r²SCAN, of the electrons alone, at long wavelengths gives CsAlSiS4 (space group C2) a birefringence of 0.213 and a refractive index of 1.722.

r2SCAN predicts that Sc2O (space group I41/amd) has a phonon-limited resistivity at 300 K along the best direction in r2SCAN of 40.09 μΩ cm.

r²SCAN+rVV10 predicts that Ca1 Rb1 Sb1 (space group #129) has a volume of 40 Å³ per atom.

HSE06 predicts that Br1 Cl1 Cu1 Li1 (space group #160) has a theoretical least direct gap of 3.20 eV.

a learned potential, at 300 K with vibrations, on a structure that the potential relaxed and DFT didn't gives NiAs-type vanadium monophosphide a volume at 300 K with vibrations by a learned potential of 13.40 Å³ per atom. Measurements on it find a volume of 13.62 Å³/atom (diffraction).

HSE06, of the electrons alone, at long wavelengths gives Au2 Ca1 Cl4 (space group #140) a birefringence of 0.214 and a refractive index of 1.911.

r2SCAN gives Ca2 Mg1 N2 (space group #36) an electronic permittivity of 5.60, a lowest optical vibration at Γ of 126 cm⁻¹, a highest vibration at Γ, with the longitudinal shift of 609 cm⁻¹ and a mean frequency of the polar vibrations of 236 cm⁻¹.

r2SCAN gives Cl3 In1 Pb1 (space group #161) a density of 4.49 g/cm³, an energy above competing phases of 40 meV/atom and a cohesive energy of 3.02 eV/atom.